Simulation summary

HSE12s run on fcc Ir (Fm-3m), +4.5% shear strain between [110] and [001] finished: computed E_g = 0.00 eV [experiment: unstrained Ir (Fm-3m): band gap = 0 eV (a metal, no gap)]
LDA run on monoclinic PbSnTe2 (P2_1/m, No. 11) finished: computed E_g = 0.24 eV
HSE06 run on NaAgRuCl6 (P312) (remark: doubtful: the run may have ended in a false, metastable or unconverged electronic or spin state) finished: computed E_g = 0.00 eV
mBEEF run on monoclinic C7H8N4Te (P2_1, No. 4), (010)-plane biaxial strain: -1% finished: computed E_g = 1.89 eV
HSE06 run on monoclinic CoGaLuO4 (Cm, No. 8), at 12 GPa finished: computed E_g = 3.11 eV
HSE06 run on CuCr5Se8 (F-43m) finished: computed E_g = 0.00 eV
r2SCAN+D3(BJ) run on ZnBi2S4 (P-3m1) finished: computed E_g = 0.24 eV
HSE06+D3 run on tetragonal tellurium(IV) iodide (I4_1/amd, No. 141), (001)-plane biaxial strain: +1.2% (remark: doubtful: the step to a band edge, which was taken from another method's bands, may not hold here) finished: computed E_g = 2.56 eV
HSE06 run on orthorhombic BiIn2LaO6 (Pmn2_1, No. 31), (010) in-plane biaxial strain of +1%, no out-of-plane cell relaxation finished: computed E_g = 3.99 eV
r2SCAN+SOC run on Ca2GeTe4 (P21/m) finished: computed E_g = 0.17 eV
HSE06 run on monoclinic tungsten diarsenide (C2/m, No. 12), (001)-plane biaxial strain: +0.8% finished: computed E_g = 0.00 eV
r2SCAN run on monoclinic Ag2GeHgSe3Te (Cm, No. 8) finished: computed E_g = 0.00 eV